[r2SCAN+D4] LiAl(PO4)(OH) (space group P-1): static relative permittivity = 6.8
[DFT (LDA)] GaBr3 (space group P21/c): heat of formation = -0.74 eV/atom [measured: GaBr3 (phase not stated): formation enthalpy -386.6 kJ/mol (298 K)]
[DFT (LDA)] Nb2MnO6 (space group Pbcn): heat of formation = -2.67 eV/atom
[DFT-r2SCAN] gray Se: ion-clamped dielectric constant = 8.18 [measured: electronic permittivity 11.6 (gray (trigonal), along c, high frequency)]
[revPBE+D3] tephroite (Mn2SiO4) (remark: D3 may have made this false): heat of formation = -2.03 eV/atom [measured: formation enthalpy -413.5 kcal/mol (tephroite, 298 K)]
[vdW-DF-cx] hcp Dy (space group P63/mmc): polycrystalline shear modulus G = 26.1 GPa, Young's modulus of a randomly oriented polycrystal = 65.0 GPa, isotropic Poisson's ratio = 0.247, elastic constant C11 = 74.6 GPa, elastic constant C12 = 22.0 GPa, elastic constant C13 = 26.1 GPa [measured: shear modulus 24.7 GPa (α, hcp, 300 K), Young's modulus 63.1 GPa (derived from other measured elastic data), Poisson's ratio 0.243 (derived from other measured elastic data), C11 74 GPa (single crystal), C12 25.5 GPa (hexagonal, single crystal, 298 K), C13 22.33 GPa (hexagonal, single crystal, 298 K)]
[r2SCAN+rVV10] Heusler Ni2MnSn (space group Fm-3m): heat of formation = -0.27 eV/atom [measured: formation enthalpy -118.8 kJ/mol, or -0.3078 eV/atom (298 K, direct reaction calorimetry)]
[DFT-r2SCAN] Na7Co2O6 (space group C2/c): lattice parameter a = 14.561 angstrom, lattice constant b = 5.709 angstrom, cell length c = 10.491 angstrom, crystallographic angle β = 105.27 °
[optB86b-vdW] bcc Ta: net magnetic moment μ = 0.00 Bohr magnetons per atom
[r2SCAN-L] klockmannite CuSe (space group P63/mmc): lattice parameter a = 4.011 angstrom, cell length c = 17.434 angstrom [measured: a = 3.94, c = 17.26 Å (hexagonal)]
[r2SCAN+rVV10] CrAg2O4 (space group Pnma): average volume per atom = 13.4 Å³/atom [measured: volume 13.99 Å³/atom (diffraction)]
[optB86b-vdW] Tl2O3 (space group Ia-3): average volume per atom = 15.2 Å³/atom [measured: volume 14.62 Å³/atom (diffraction)]
[vdW-DF-cx] rock-salt RbF (space group Fm-3m): heat of formation = -2.76 eV/atom [measured: formation enthalpy -558 kJ/mol, or -2.89 eV/atom (298 K, thermochemical tables)]
[DFT-r2SCAN] spherocobaltite (CoCO3): cohesive energy per atom = 5.53 eV/atom
[HSEsol] EuKGeS4 (space group P21) (remark: without LO-TO splitting): highest-frequency Γ mode without LO–TO splitting = 430 cm^-1
[vdW-DF3-opt2] FeCr2O4 (space group Fd-3m): net magnetic moment μ = 0.14 Bohr magnetons per atom [measured: saturation moment per atom 0.12 μB (spinel, 4 K)]
[r2SCANh] face-centered cubic Au: polycrystalline shear modulus G = 19.0 GPa, Young's modulus of a randomly oriented polycrystal = 54.7 GPa, isotropic Poisson's ratio = 0.441, elastic constant C11 = 168 GPa, elastic constant C12 = 148 GPa, elastic constant C13 = 148 GPa [measured: shear modulus 27.9 GPa (fcc), Young's modulus 74.5 GPa (electrodeposit), Poisson's ratio 0.42 (fcc), C11 186 GPa (fcc, single crystal, 298 K), C12 164.5 GPa (single crystal)]
[DFT-r2SCAN] FeV2O4 (space group Fd-3m) (remark: in its own antiferromagnetic order): net magnetic moment μ = 0.00 Bohr magnetons per atom [measured: saturation moment per atom 0.279 μB (spinel, 4.2 K)]
[rVV10] A15 Mo3Si (space group Pm-3n): incompressibility = 242 GPa
[r2SCAN+D3] theta-Al2Cu (space group I4/mcm): incompressibility = 120 GPa [measured: bulk modulus 117 GPa (powder, equation of state fit)]
[PBE0] 1T-ZrS2 (space group P-3m1): ion-clamped dielectric constant = 6.06 [measured: electronic permittivity 9.23 (CdI2 type, in the basal plane, 298 K, infrared reflectance)]
[HSE06+D3] layered perovskite RuSr2O4 (space group I4/mmm) (remark: in its own antiferromagnetic order): net magnetic moment μ = 0.00 Bohr magnetons per atom
[AM05] Au2Ti (space group I4/mmm): average volume per atom = 16.4 Å³/atom [measured: volume 16.74 Å³/atom (diffraction)]
[r2SCAN+rVV10] spinel ZnGa2O4 (space group Fd-3m) (remark: the highest polar mode's): transverse optical phonon frequency at the Γ point = 566 cm^-1